{"compound": "ilmenite-type LN", "system": "+4.5% shear strain between [1-100] and [11-20]", "method": "HISS", "theoretical band gap E_g [eV]": 6.29, "lab value": "unstrained LiNbO3 (trigonal, R3c): band gap 4.2 eV (single crystal)"}
{"compound": "LiZrPtGa", "space_group": "F-43m", "system": "+1.5% biaxial strain in the (001) plane", "method": "DD-PBE0", "theoretical band gap E_g [eV]": 1.56}
{"compound": "tetragonal Al2CuNiPt2Ti2", "space_group": "#115", "system": "-2% uniaxial strain along [001]", "method": "SG4", "theoretical band gap E_g [eV]": 0.00}
{"compound": "trigonal Al3InNAs3", "space_group": "#156", "method": "DFT-HSE06", "theoretical band gap E_g [eV]": 0.00}
{"compound": "orthorhombic AlInPSb", "space_group": "#26", "method": "HISS+SOC", "theoretical band gap E_g [eV]": 1.46}
{"compound": "trigonal SnGe", "space_group": "#156", "system": "at 4.5 GPa", "method": "DFT-HSE06", "theoretical band gap E_g [eV]": 0.00}
{"compound": "tetragonal Ag2YSr", "space_group": "#123", "method": "DFT-HSE06", "theoretical band gap E_g [eV]": 0.00}
{"compound": "pyrite-type iridium dioxide", "method": "vdW-DF", "theoretical band gap E_g [eV]": 0.00, "lab value": "IrO2 (rutile, P42/mnm): band gap 0 eV (metallic, no gap)"}
{"compound": "Sc3TaO", "space_group": "Pm-3m", "method": "N12-SX", "theoretical band gap E_g [eV]": 0.00}
{"compound": "orthorhombic RhV", "space_group": "#65", "system": "+3% biaxial strain in the (100) plane", "method": "DFT-HSE06", "theoretical band gap E_g [eV]": 0.00}
{"compound": "BaSr3Hf4O12", "space_group": "P4/mmm", "method": "WC", "theoretical band gap E_g [eV]": 3.60}
{"compound": "monoclinic WMoTa10", "space_group": "#12", "method": "HSEsol+SOC", "theoretical band gap E_g [eV]": 0.00}
{"compound": "scheelite-type calcium molybdate", "space_group": "#88", "system": "+2% biaxial strain in the (110) plane", "method": "DD-RSH-CAM", "theoretical band gap E_g [eV]": 6.47, "lab value": "unstrained CaMoO4 (I41/a): band gap 4.76 eV (single crystal, optical absorption edge)"}
{"compound": "rhombohedral tin(IV) nitride (Sn3N4)", "space_group": "#166", "method": "mBJ", "theoretical band gap E_g [eV]": 0.88, "lab value": "Sn3N4 (Fd-3m): band gap 1.6 eV (powder, soft X-ray absorption and emission spectroscopy)"}
{"compound": "V2GeC", "space_group": "P63/mmc", "method": "DFT-PBEsol", "theoretical band gap E_g [eV]": 0.00, "lab value": "band gap 0 eV (MAX phase, a metal, no gap)"}
{"compound": "tetragonal SnIn2MgAs4", "space_group": "#121", "system": "at 0.5 GPa", "method": "SCAN", "theoretical band gap E_g [eV]": 0.47}